DFT results

hybrid DFT (HSE06) run on tetragonal In₂GeO (I4̄2d) finished: lowest optical phonon frequency at Γ (imaginary shown as negative) = 51.88 cm⁻¹
DFT (PBEsol) run on Al6P3AsSb2 (P3m1), +0.5% uniaxial strain along [0001] (remark: without LO-TO splitting) finished: highest phonon wavenumber at q = 0 (without LO–TO splitting) = 426 cm⁻¹
DFT (PBEsol) run on monoclinic AgCdAlSe₃ (Cm) finished: calculated bandgap = 0.26 eV
MACE-MPA-0 (machine-learned potential) run on V6Mo (R-3), +3% biaxial strain in the (0001) plane, other dimensions held finished: lowest optical phonon frequency at Γ (imaginary shown as negative) = 146.2 cm⁻¹
hybrid DFT (HSE06) run on tetragonal Sr₂Fe₂OSe₂F₂ (I4/mmm), pressure: 4 GPa finished: net spin moment = 0.89 Bohr magnetons per atom
DFT (r2SCAN) run on orthorhombic Li₂SnO₃ (Cmmm) finished: cell volume per atom = 10.3 Å^3/atom
DFT (PBEsol) run on triclinic KLaIn₂I₅Cl (P1) (remark: doubtful) finished: electron effective mass = 3.88 m₀
optPBE-vdW run on CrB-type YSi (Cmcm) finished: lowest optical phonon frequency at Γ (imaginary shown as negative) = 143.0 cm⁻¹
DFT (PBEsol) run on trigonal CsNaAsH (P3m1) finished: elastic stiffness c13 = 7.32 GPa, elastic stiffness c33 = 18.01 GPa, elastic stiffness c44 = 7.93 GPa, Poisson's ratio from the Hill-averaged bulk and shear moduli = 0.246, longitudinal wave velocity of the polycrystalline aggregate = 2.808 km/s, polycrystalline transverse sound velocity = 1.629 km/s
DFT (PBEsol) run on monoclinic ordered Ga₀.₂₅Al₀.₇₅N (C2/m), pressure: 4 GPa finished: cell volume per atom = 8.4 Å^3/atom
PBEsol+D3(BJ) run on monoclinic ordered K₀.₅Na₀.₅GeH₃ (Pm) finished: hole conductivity effective mass (directional harmonic mean) = 0.952 m₀
DFT (PBEsol) run on tetragonal NaLiPbGeS₄ (I4̄) finished: one-third of the trace of the high-frequency dielectric tensor = 7.518, n_avg (long-wavelength limit, mean over directions) = 2.742, linear birefringence (e-ray index minus o-ray index) = 0.190
vdW-DF-cx run on Ti₂ZnN MAX phase finished: mean density of states in a window of roughly ±0.2 eV centred on EF = 0.546 states/eV per atom
PBEsol+SOC run on trigonal Pt₇Ni₂ (P3̄1m), biaxial ε∥ = +2.4%, (112̄0) plane finished: net spin moment = 0.32 Bohr magnetons per atom
DFT (r2SCAN) run on Ta3Mo5 (Im-3m) finished: ρ = 12.91 g cm⁻³, average nearest-neighbor distance = 2.775 Å, unit cell dimension a = 6.408 Å, average of the 8 shortest interatomic distances from the Ta site = 2.775 Å
PET-OMat-S (machine-learned potential) run on tetragonal Ta₂CrRuN₂ (P4mm) finished: cell volume per atom = 11.7 Å^3/atom
PET-OMat-S (machine-learned potential) run on trigonal Hg₆S₅Te (P3m1) finished: elastic stiffness c44 = 13.24 GPa, Poisson's ratio from the Hill-averaged bulk and shear moduli = 0.351, longitudinal wave velocity of the polycrystalline aggregate = 2.989 km/s, polycrystalline transverse sound velocity = 1.431 km/s, θD^el = 156.9 K
DFT-LDA run on tetragonal MgPtPd₂ (P4/mmm), biaxial ε∥ = -2%, (001) plane (remark: doubtful) finished: E_strained − E_unstrained = 6.133 meV/atom
MACE-MPA-0 (machine-learned potential) run on trigonal K₂BaMnBr₆ (P3̄m1) (remark: doubtful: the cell is unstable against strain in DFT) finished: elastic stiffness c11 = 12.78 GPa, elastic stiffness c12 = 3.31 GPa, elastic stiffness c13 = 3.32 GPa, elastic stiffness c33 = 26.65 GPa, elastic stiffness c44 = -20.66 GPa
vdW-DF-C09 run on tetragonal SrCaSb (I4/mmm), pressure: 6 GPa finished: calculated bandgap = 0.00 eV
r2SCAN+D3(BJ)-ATM run on monoclinic KAsF₄ (C2), ε_biax = +1.5% in the (001) plane, all other strains zero (remark: without LO-TO splitting) finished: highest phonon wavenumber at q = 0 (without LO–TO splitting) = 619 cm⁻¹
DFT (PBEsol) run on V2SiO5 (I41/amd), -3% uniaxial strain along [001] finished: lowest optical phonon frequency at Γ (imaginary shown as negative) = 108.1 cm⁻¹
DFT (PBEsol) run on Bi2Se3 (P21/m), -3% biaxial strain in the (100) plane (remark: without LO-TO splitting) finished: highest phonon wavenumber at q = 0 (without LO–TO splitting) = 179 cm⁻¹; vs experimental value: unstrained Bi2Se3 (rhombohedral tetradymite, R-3m): highest zone-centre phonon 178.2 cm⁻¹ (single crystal, 10 K, Raman scattering)
HISS run on tetragonal InTiAl₂Sb₄ (I4̄) finished: cell volume per atom = 31.2 Å^3/atom